DFT results

InScSeTe2 (R-3m, No. 166), R-3m order with 0% unlike pairs | r2SCAN+D3(BJ) | density of states within about 0.4 eV of the Fermi level: 0.176 states/eV per atom
GeHf2O8Si (Pmma, No. 51) | N12 | electron effective mass: 0.47 m_e
LaMn3O4 (Pm-3n) | r2SCAN meta-GGA | formation energy: -2.17 eV/atom
AsITe (Pm, No. 6), Pm order with 67% unlike pairs | LAK (remark: doubtful: it includes the strain energy of another functional's geometry) | energy relative to the P21/m order: 160.9 meV/atom
AlInCl6 (C2/c) | MACE-MPA-0+D3(BJ) (machine-learned potential) | bulk modulus: 18 GPa
chalcopyrite silver thioaluminate, at 2 GPa | HSE12 | volume: 20.7 Å³/atom [lab value: AgAlS2 (I-42d) at ambient pressure: volume = 20.80 Å³/atom (diffraction)]
BaBiCuSe3 (Cmcm, No. 63) | HLE16 | hole mass (harmonic mean over directions): 2.208 m_e
Ca3SeO6 (R-3) | r2SCAN meta-GGA | electron effective mass: 0.69 m_e